Within DFT (PBEsol), Ga2AlAs3 (P3m1) is found to have a shear modulus (Hill average) of 42.08 GPa, a Young's modulus (Hill average) of 105.3 GPa, an elastic constant C11 of 134.8 GPa, an elastic constant C12 of 43.29 GPa and an elastic constant C13 of 34.32 GPa. Within rev-vdW-DF2, SnC3 (P-4m2) is found to have a shear modulus (Hill average) of 101.3 GPa, a Young's modulus (Hill average) of 258.5 GPa, an elastic constant C11 of 379.9 GPa, an elastic constant C12 of 47.16 GPa and an elastic constant C13 of 111.2 GPa. Within PET-OMat-S (machine-learned potential), tetragonal HgGeSeTe (P4/mmm, no. 123) is found to have a shear modulus (Hill average) of 22.65 GPa, a Young's modulus (Hill average) of 59.54 GPa, an elastic constant C11 of 92.24 GPa, an elastic constant C12 of 49.89 GPa, an elastic constant C13 of 29.55 GPa and an elastic constant C33 of 82.75 GPa. Within PET-MAD-S 1.6 (machine-learned potential), Na2LiSc3S6 (P2/m) is found to have a shear modulus (Hill average) of 52.83 GPa, a Young's modulus (Hill average) of 128.9 GPa, a Poisson's ratio (Hill average) of 0.220, a longitudinal speed of sound in a polycrystal of 7.178 km/s, a transverse speed of sound in a polycrystal of 4.303 km/s and an elastic Debye temperature of 536.5 K. orthorhombic Al3As2Sb (C222_1, no. 20) was studied in SevenNet-l3i5 (machine-learned potential), where its shear modulus (Hill average) equals 26.04 GPa, its Young's modulus (Hill average) equals 68.30 GPa, its highest zone-centre vibration of the computed cell equals 342.4 cm⁻¹, its energy relative to the I-4m2 order equals 2.993 meV/atom, its Poisson's ratio (Hill average) equals 0.311 and its Vickers hardness (empirical estimate) equals 3.933 GPa. trigonal PtNiCuAl3 (P3m1, no. 156) was studied in MACE-MPA-0 (machine-learned potential), where its shear modulus (Hill average) equals 34.17 GPa, its Young's modulus (Hill average) equals 95.66 GPa, its elastic constant C11 equals 242.3 GPa, its elastic constant C12 equals 128.7 GPa, its elastic constant C13 equals 103.6 GPa and its elastic constant C33 equals 276.2 GPa. face-centered cubic Cu was studied in DFT (LDA) (remark: doubtful), where its shear modulus (Hill average) equals 65.37 GPa, its Young's modulus (Hill average) equals 176.7 GPa, its elastic constant C11 equals 243.5 GPa, its elastic constant C12 equals 176.2 GPa, its elastic constant C44 equals 101.8 GPa and its Poisson's ratio (Hill average) equals 0.352. In the lab, Cu (Fm-3m) shows a shear modulus of 48 GPa (bulk), a Young's modulus of 117 GPa (hard temper), a C11 of 170 GPa (fcc, single crystal, listed beside 0 K calculations), a C12 of 125 GPa (fcc), a C44 of 75.3 GPa (fcc, single crystal, 298 K) and a Poisson's ratio of 0.35 (annealed). cubic PbTiO3 was studied in PET-OMAD-S (machine-learned potential), where its shear modulus (Hill average) equals 91.62 GPa, its Young's modulus (Hill average) equals 234.2 GPa, its elastic constant C11 equals 294.8 GPa, its elastic constant C12 equals 116.6 GPa, its elastic constant C44 equals 93.35 GPa and its Poisson's ratio (Hill average) equals 0.278. As measured, it has a C11 of 234 GPa (cubic paraelectric, 783 K) and a C44 of 62 GPa (cubic paraelectric, 783 K). As measured, PbTiO3 (P4mm) has a Young's modulus of 81 GPa (298 K). As measured, PbTiO3 (perovskite, P4mm) has a Poisson's ratio of 0.2 (ceramic, approximate). orthorhombic LiPTeO6 (Imma, no. 74) was studied in MACE-MPA-0 (machine-learned potential), where its shear modulus (Hill average) equals 93.58 GPa, its Young's modulus (Hill average) equals 227.8 GPa, its Poisson's ratio (Hill average) equals 0.217, its longitudinal speed of sound in a polycrystal equals 8.005 km/s, its transverse speed of sound in a polycrystal equals 4.812 km/s and its elastic Debye temperature equals 693.3 K. monoclinic ScYAl2N4 (P2/m, no. 10) was studied in PET-MAD-S 1.6 (machine-learned potential), where its shear modulus (Hill average) equals 136.7 GPa and its Young's modulus (Hill average) equals 334.8 GPa. Within PET-OMAD-S (machine-learned potential), InBP2 (P-4m2) is found to have a shear modulus (Hill average) of 55.09 GPa, a Young's modulus (Hill average) of 139.6 GPa, an elastic constant C11 of 168.9 GPa, an elastic constant C12 of 56.02 GPa, an elastic constant C13 of 65.03 GPa and an elastic constant C33 of 191.4 GPa. Within PET-OMat-S (machine-learned potential), RhCo (P-3m1) is found to have a shear modulus (Hill average) of 115.6 GPa, a Young's modulus (Hill average) of 294.2 GPa, an elastic constant C11 of 405.4 GPa, an elastic constant C12 of 137.6 GPa, an elastic constant C13 of 111.7 GPa and an elastic constant C33 of 403.0 GPa. Within DFT (LDA), orthorhombic ordered Si0.5Ge0.5 (Pmma, no. 51) is found to have a shear modulus (Hill average) of 61.28 GPa, a Young's modulus (Hill average) of 148.4 GPa, a Poisson's ratio (Hill average) of 0.211, a Vickers hardness (empirical estimate) of 9.253 GPa and a longitudinal speed of sound in a polycrystal of 6.419 km/s. Within rigid-ion Morse (force field), monoclinic ZrGeO4 (P2/c, no. 13) is found to have a shear modulus (Hill average) of 59.55 GPa, a Young's modulus (Hill average) of 162.9 GPa, a Poisson's ratio (Hill average) of 0.367, a longitudinal speed of sound in a polycrystal of 7.417 km/s, a transverse speed of sound in a polycrystal of 3.396 km/s and an elastic Debye temperature of 494.8 K. Within SevenNet-l3i5 (machine-learned potential), monoclinic Cd5ZnSSe5 (Pm, no. 6) is found to have a shear modulus (Hill average) of 15.19 GPa, a Young's modulus (Hill average) of 41.14 GPa, a Poisson's ratio (Hill average) of 0.354, a longitudinal speed of sound in a polycrystal of 3.600 km/s, a transverse speed of sound in a polycrystal of 1.712 km/s and an elastic Debye temperature of 188.5 K. Within MACE-MPA-0 (machine-learned potential), rhombohedral MgZnSn2O6 (R3, no. 146) is found to have a shear modulus (Hill average) of 57.72 GPa, a Young's modulus (Hill average) of 153.1 GPa, an elastic constant C11 of 269.2 GPa, an elastic constant C12 of 125.2 GPa, an elastic constant C13 of 84.10 GPa and an elastic constant C33 of 215.7 GPa. Within PET-MAD-S 1.6 (machine-learned potential), KCaI3 (P4/mbm) is found to have a shear modulus (Hill average) of 7.79 GPa, a Young's modulus (Hill average) of 20.30 GPa, an elastic constant C11 of 23.83 GPa, an elastic constant C12 of 16.19 GPa, an elastic constant C13 of 8.73 GPa and an elastic constant C33 of 40.74 GPa. Within PBE+D3(BJ), rhombohedral NiClI (R3m, no. 160) is found to have a shear modulus (Hill average) of 14.87 GPa, a Young's modulus (Hill average) of 37.76 GPa, an elastic constant C11 of 79.55 GPa, an elastic constant C12 of 23.54 GPa, an elastic constant C13 of 9.81 GPa and an elastic constant C33 of 31.17 GPa. trigonal Cd6S3Se2Te (P31m, no. 157) was studied in PET-OMAD-S (machine-learned potential), where its shear modulus (Hill average) equals 14.65 GPa, its Young's modulus (Hill average) equals 40.24 GPa, its elastic constant C11 equals 73.17 GPa, its elastic constant C12 equals 45.00 GPa, its elastic constant C13 equals 38.96 GPa and its elastic constant C33 equals 84.17 GPa. PdSi (Pm-3m) was studied in PET-OMat-S (machine-learned potential), where its shear modulus (Hill average) equals 16.83 GPa, its Young's modulus (Hill average) equals 48.84 GPa, its elastic constant C11 equals 185.8 GPa, its elastic constant C12 equals 156.1 GPa, its elastic constant C44 equals 18.32 GPa and its Poisson's ratio (Hill average) equals 0.451. Within EAM (force field), hexagonal Co6PtNi (P-6m2, no. 187) is found to have a shear modulus (Hill average) of 65.74 GPa, a Young's modulus (Hill average) of 177.4 GPa, an elastic constant C11 of 268.8 GPa, an elastic constant C12 of 165.0 GPa, an elastic constant C13 of 136.8 GPa and an elastic constant C33 of 360.9 GPa. Within DFT (PBEsol), trigonal ordered CdS0.5Se0.5 (P3m1, no. 156) is found to have a shear modulus (Hill average) of 15.93 GPa, a Young's modulus (Hill average) of 43.68 GPa, an elastic constant C11 of 78.96 GPa, an elastic constant C12 of 48.10 GPa and an elastic constant C13 of 41.22 GPa. tetragonal TiTaCo6 (P4/mmm, no. 123) was studied in EAM (force field), where its shear modulus (Hill average) equals 67.95 GPa, its Young's modulus (Hill average) equals 181.6 GPa, its elastic constant C11 equals 236.8 GPa, its elastic constant C12 equals 167.0 GPa, its elastic constant C13 equals 157.0 GPa and its elastic constant C33 equals 230.7 GPa. Within DFT (PBEsol), tetragonal WS3 (P4/ncc, no. 130) is found to have a shear modulus (Hill average) of 20.80 GPa, a Young's modulus (Hill average) of 50.78 GPa, an elastic constant C11 of 149.5 GPa, an elastic constant C12 of 32.12 GPa and an elastic constant C13 of 12.45 GPa. Within PET-OMat-S (machine-learned potential), Sc2YN3 (P-3m1) is found to have a shear modulus (Hill average) of 135.0 GPa, a Young's modulus (Hill average) of 323.3 GPa, an elastic constant C11 of 358.7 GPa, an elastic constant C12 of 94.22 GPa, an elastic constant C13 of 80.77 GPa and an elastic constant C33 of 375.8 GPa. cubic SnBr4 (P-43m, no. 215) was studied in rev-vdW-DF2, where its shear modulus (Hill average) equals 4.01 GPa, its Young's modulus (Hill average) equals 9.87 GPa, its elastic constant C11 equals 10.14 GPa, its elastic constant C12 equals 4.08 GPa and its elastic constant C44 equals 4.84 GPa. Within DFT (PBE), K8Te3Se (Pm-3m) is found to have a shear modulus (Hill average) of 7.12 GPa, a Young's modulus (Hill average) of 18.20 GPa, an elastic constant C11 of 24.05 GPa, an elastic constant C12 of 8.44 GPa and an elastic constant C44 of 6.70 GPa. orthorhombic Zn4SSe2Te (Pmm2, no. 25) was studied in MACE-MPA-0 (machine-learned potential), where its shear modulus (Hill average) equals 23.36 GPa and its Young's modulus (Hill average) equals 61.17 GPa. tetragonal Sc2BiO4I (P4/mmm, no. 123) was studied in MACE-MPA-0 (machine-learned potential), where its shear modulus (Hill average) equals 28.46 GPa, its Young's modulus (Hill average) equals 76.75 GPa, its elastic constant C11 equals 148.2 GPa, its elastic constant C12 equals 75.19 GPa, its elastic constant C13 equals 41.39 GPa and its elastic constant C33 equals 150.3 GPa. hexagonal ordered W0.5Mo0.5Co3 (P-6m2, no. 187) was studied in SevenNet-0 (machine-learned potential), where its shear modulus (Hill average) equals 73.42 GPa, its Young's modulus (Hill average) equals 201.9 GPa, its elastic constant C11 equals 385.0 GPa, its elastic constant C12 equals 245.1 GPa, its elastic constant C13 equals 196.6 GPa and its elastic constant C33 equals 380.4 GPa. monoclinic Cd4SSe2Te (Cm, no. 8) was studied in PET-MAD-S 1.6 (machine-learned potential), where its shear modulus (Hill average) equals 14.48 GPa, its Young's modulus (Hill average) equals 39.40 GPa, its Poisson's ratio (Hill average) equals 0.360, its longitudinal speed of sound in a polycrystal equals 3.499 km/s, its transverse speed of sound in a polycrystal equals 1.635 km/s and its elastic Debye temperature equals 177.6 K. Within DFT (PBEsol), cubic FeSi (Pm-3m, no. 221) is found to have a shear modulus (Hill average) of 123.7 GPa, a Young's modulus (Hill average) of 320.2 GPa and an energy relative to the P213 structure of 3.29 meV/atom. In experiments on FeSi (P213), the shear modulus is 116.5 GPa (ultrasonic interferometry with synchrotron X-rays) and the Young's modulus is 310 GPa.